DFT results

Q: What does GGA-PBE give for cubic perovskite PbHfO3 (pressurized to 6 GPa)?
A: The theoretical minimum direct band gap is 2.478 eV.
In the lab, PbHfO3 (perovskite, Pbam) at ambient pressure shows a band gap of 3.4 eV (optical measurement).

Q: What does GGA-PBE give for Mg3SSeTe (P3m1)?
A: The elastic constant C13 is 27.68 GPa, the elastic constant C33 is 76.17 GPa, the elastic constant C44 is 12.97 GPa, the Hill-averaged Poisson ratio is 0.337, the isotropic aggregate VP is 4.541 km/s and the polycrystalline transverse sound velocity is 2.252 km/s.

Task: estimate the GGA-PBE result for GaInO3 (R32).
Answer: theoretical bandgap 1.67 eV
Experimentally, GaInO3 (β-Ga2O3 type, C2/m) has a band gap of 3.3 eV (approximate).

Q: What does GGA-PBE give for ZrWO5 (I4mm) (pressurized to 10 GPa)?
A: The theoretical minimum direct band gap is 1.729 eV.

Task: estimate the MACE-MPA-0 (machine-learned potential) result for MoCoAl10 (R-3).
Answer: compression modulus 119 GPa

Q: What does r²SCAN give for D023 Pd3Tl?
A: The cell length a is 4.141 angstrom, the unit cell dimension c is 15.43 angstrom, the density ρ is 13.15 g/cm³ and the average nearest-neighbor distance is 2.826 angstrom.
Measurements on it find a = 4.107, c = 15.303 Å (X-ray and neutron powder diffraction).

Task: estimate the GGA-PBE result for GeSi2N4 (Imma) (+1.6% biaxial (001) strain at constant perpendicular cell length).
Answer: theoretical minimum direct band gap 1.810 eV

Task: estimate the PET-OMat-S (machine-learned potential) result for Zn2Ge (Fm-3m).
Answer: elastic constant C11 39.45 GPa, elastic constant C12 51.69 GPa and elastic constant C44 -11.96 GPa

Q: What does PET-OMat-S (machine-learned potential) give for HfWZn6 (P4/mmm)?
A: The ΔHf is -0.04 eV/atom.

Task: estimate the GGA-PBE result for Sc5V2C7 (Cmmm).
Answer: cell length a 7.720 angstrom, cell parameter along the b axis 13.77 angstrom and unit cell dimension c 3.230 angstrom

Task: estimate the GGA-PBEsol result for Ga2AlAs3 (Imm2) (uniaxial strain ε = +1% along [010]).
Answer: longest As–neighbour distance in the first coordination sphere 2.474 angstrom and average strain perpendicular to the loading direction -0.244 %

Task: estimate the WC result for Pt2Si (P-62m).
Answer: N(E) within ~0.2 eV of EF 0.199 states/eV per atom

Q: What does r²SCAN give for Zn2SnSiO6 (R3) (+1% biaxial strain in the (11-20) plane)?
A: The me* is 0.27 m_0.

Task: estimate the optB88-vdW result for CoNiSi4 (R-3m) (uniaxial strain ε = -0.75% along [11-20]) (remark: doubtful: it includes the strain energy of another functional's geometry).
Answer: strain energy per atom 1.484 meV/atom

Task: estimate the HSE06 result for Li2GeWO6 (P4/m) (in the unit cell of Li2PbWO6).
Answer: theoretical minimum direct band gap 2.667 eV

Q: What does GGA-PBEsol give for Ni3Au3Sn2 (Amm2) (in the unit cell of Ni3Cu3Sn2)?
A: The N(E) within ~0.2 eV of EF is 0.484 states/eV per atom.

Task: estimate the revPBE result for Fe3PtNi2 (C2/m) (+3% biaxial (001) strain at constant perpendicular cell length).
Answer: N(E) within ~0.2 eV of EF 0.671 states/eV per atom, spin polarisation in the vicinity of the Fermi level -53.20 % and maximum atom-resolved spin moment 2.912 Bohr magnetons

Q: What does MACE-MPA-0 (machine-learned potential) give for RuCuAl2 (Cmme) ([010]–[001] shear strain: +1.5%)?
A: The strain energy per atom is 0.847 meV/atom and the stress in shear is 1.336 GPa.

Q: What does GGA-PBEsol give for CrMn2S3 (C2/m)?
A: The theoretical bandgap is 0.00 eV.

Task: estimate the r²SCAN result for Ga3InAlN5 (Cm).
Answer: hole effective mass mh* harmonically averaged over directions 0.593 m_0

Task: estimate the PET-OMat-S (machine-learned potential) result for ordered CdS0.5Te0.5 (P-4m2) ((110)-plane biaxial strain: +1.5%).
Answer: cell volume per atom 31.3 Å^3/atom

Q: What does PW91 give for TiCoAl2 (Fm-3m) (on the lattice of FeCoAl2)?
A: The N(E) within ~0.2 eV of EF is 0.993 states/eV per atom, the Fermi velocity averaged over the Fermi surface is 1.744 10⁵ m/s, the spin polarisation in the vicinity of the Fermi level is 83.67 % and the maximum atom-resolved spin moment is 0.619 Bohr magnetons.

Q: What does GGA-PBE give for SrRuO3 (C2/m) ((100)-plane biaxial strain: -1%)?
A: The cell volume per atom is 13.1 Å^3/atom.
When unstrained SrRuO3 (Pnma) is measured, the volume is 12.08 Å³/atom (diffraction).

Q: What does PBE+rVV10L give for Lu2ScAlO6 (I4/m)?
A: The me* is 0.92 m_0.

Task: estimate the RPBE result for hcp Au (P63/mmc) (starting from hexagonal close packing) (remark: doubtful).
Answer: E − E_fcc -1.14 meV/atom

Q: What does MACE-MPA-0 (machine-learned potential) give for wurtzite BeSe (P63mc)?
A: The Hill shear modulus is 45.35 GPa, the E_Hill is 115.6 GPa, the elastic constant C11 is 147.2 GPa, the elastic constant C12 is 57.81 GPa, the elastic constant C13 is 45.67 GPa and the elastic constant C33 is 176.3 GPa.

Q: What does MACE-MPA-0 (machine-learned potential) give for NdFe3B4 (Pm)?
A: The cell volume per atom is 10.7 Å^3/atom.

Q: What does CHGNet 0.3.0 (machine-learned potential) give for Co3NiSi4 (R3) (at 1.5 GPa)?
A: The cell volume per atom is 10.9 Å^3/atom.

Task: estimate the r²SCAN result for Zr8Al4CN3 (P-3m1).
Answer: N(E) within ~0.4 eV of EF 0.360 states/eV per atom

Task: estimate the r²SCAN result for Sc2O3 (Pbcn) (in the unit cell of Y2O3).
Answer: theoretical minimum direct band gap 3.901 eV
In experiments on unstrained Sc2O3 (cubic, Ia-3), the band gap is 6.0 eV.

Task: estimate the GGA-PBE result for ZrNiSi2 (Pmn21) (-3% uniaxial strain along [001]).
Answer: N(E) within ~0.2 eV of EF 0.273 states/eV per atom, strain energy per atom 8.707 meV/atom and uniaxial stress σ (positive in tension) -6.758 GPa

Q: What does SevenNet-0 (machine-learned potential) give for Cd4SSe2Te (P3m1)?
A: The Hill shear modulus is 11.39 GPa, the E_Hill is 31.30 GPa, the elastic constant C11 is 56.43 GPa, the elastic constant C12 is 35.44 GPa, the elastic constant C13 is 31.64 GPa and the elastic constant C33 is 65.04 GPa.